According to HSE06, VFeF6 (R-3) (+2% biaxial strain in the (0001) plane) (remark: doubtful: the cell's symmetry or starting geometry may have kept it from a lower structure) has a volume of 14.2 Å³/atom.
At the PBEsol level, Ca6ZrS8 (Fm-3m) shows a volume of 23.3 Å³/atom.
According to HSE06, ordered CdSe0.75Te0.25 (Cmmm) has a volume of 24.3 Å³/atom.
According to SevenNet-l3i5 (machine-learned potential), HgInI (F-43m) has a volume of 45.1 Å³/atom.
According to HSE12s, HfMnAu4 (P4/mmm) (at 16 GPa) has a volume of 16.4 Å³/atom.
At the r²SCAN+D3(BJ) level, AlGaSnI6 (R3) (+1% uniaxial strain along [1-100]) shows a volume of 41.2 Å³/atom.
At the HISS level, arsenopyrite-type iridium dinitride shows a volume of 8.9 Å³/atom.
According to r2SCAN, MoCu (P63/mmc) has a volume of 15.1 Å³/atom.
According to HSE06, Hf3ZrGe4Sb4 (I4mm) has a volume of 20.7 Å³/atom.
According to PBEsol, HfTiSnO6 (P312) (at 4.5 GPa) has a volume of 11.2 Å³/atom.
According to r2SCAN, YNi4Sn (Cmmm) has a volume of 15.0 Å³/atom.
According to SG4, Cd2Si2PAs3 (C2) has a volume of 22.8 Å³/atom.
According to r²SCAN+SOC, In3Zn2Sn (P4/mmm) has a volume of 22.5 Å³/atom.
At the r2SCAN level, PdRh2Zn (I-4m2) shows a volume of 13.9 Å³/atom.
According to PET-OMat-S (machine-learned potential), MnIr3 (P4/mmm) (remark: not the ground state) has a volume of 13.9 Å³/atom.
At the r2SCAN level, In2B2P3Sb (R3m) shows a volume of 20.2 Å³/atom.
According to vdW-DF3-opt2, 3R-tantalum carbosulfide (R-3m) has a volume of 15.8 Å³/atom.
According to HSE06, TiNi4Ga (Cmmm) has a volume of 12.4 Å³/atom.
According to BEEF-vdW, Li2TlI3 (P-4m2) (at 4 GPa) has a volume of 30.3 Å³/atom.
At the PBEsol level, KRb3Pt2H4 (P-4m2) shows a volume of 25.3 Å³/atom.
According to CHGNet 0.3.0+D3(BJ) (machine-learned potential), RbKZnSn (P21/m) (+1.2% biaxial strain in the (001) plane) (remark: doubtful: it relaxed to a cell whose proportions differ from the given one's by over 8%) has a volume of 35.2 Å³/atom.
According to PBEsol, SnSi4Ge2C (Cm) (-3% biaxial strain in the (001) plane) has a volume of 18.3 Å³/atom.
According to MACE-MPA-0 (machine-learned potential), tin(IV) selenide (Fdd2) has a volume of 36.4 Å³/atom. In the lab, SnSe2 (P-3m1) shows a volume of 25.64 Å³/atom (diffraction).
At the PET-OMAD-S (machine-learned potential) level, ordered Ga0.375Al0.625Sb (R3m) shows a volume of 28.9 Å³/atom.
At the r2SCAN level, SrZn2GeP (I4mm) shows a volume of 20.8 Å³/atom.
At the HISS level, InGaAsSb (R3m) shows a volume of 28.2 Å³/atom.
According to HSE06, Zr3AgAl3Si2 (P-62m) has a volume of 17.3 Å³/atom.
According to r2SCAN, rock-salt scandium monosulphide (Fm-3m) (+2.4% uniaxial strain along [110]) has a volume of 17.8 Å³/atom. In the lab, unstrained ScS (Fm-3m) shows a volume of 17.23 Å³/atom (diffraction).
According to MS0, Ag2PbI4 (C2/m) has a volume of 39.4 Å³/atom.
At the PBEsol level, η-trimanganese dinitride (+1.5% biaxial strain in the (001) plane) shows a volume of 9.4 Å³/atom.
According to LAK, Pb2CaBiBr2Cl (P4/mmm) has a volume of 36.9 Å³/atom.
At the rMS-RPBEl level, omega-niobium metal (P6/mmm) (+3% uniaxial strain along [1-100]) shows a volume of 18.4 Å³/atom. In experiments on unstrained Nb (Im-3m), the volume is 18.07 Å³/atom (diffraction).